Simulation summary

Calculations on AgCuIn2Se4 (I-4) with HSE06 yield a computed band gap of 0.8 eV. Experiment gives AgCuIn2Se4 (alloy, I-42d) a band gap of 1.14 eV (film, optical absorption).
With PBEsol0, we obtain for trigonal RbNiPF₆ (P3, no. 143) a computed band gap of 6.0 eV.
With r2SCAN+D3(BJ)-ATM, we obtain for Ba2Ag2SeTeF2 (P4mm) (+3% biaxial strain in the (100) plane) a computed band gap of 1.6 eV.
Calculations on orthorhombic Ba₃CaTe₄ (Cmmm, no. 65) ((001) in-plane biaxial strain of -1%) with LDA yield a computed band gap of 1.2 eV.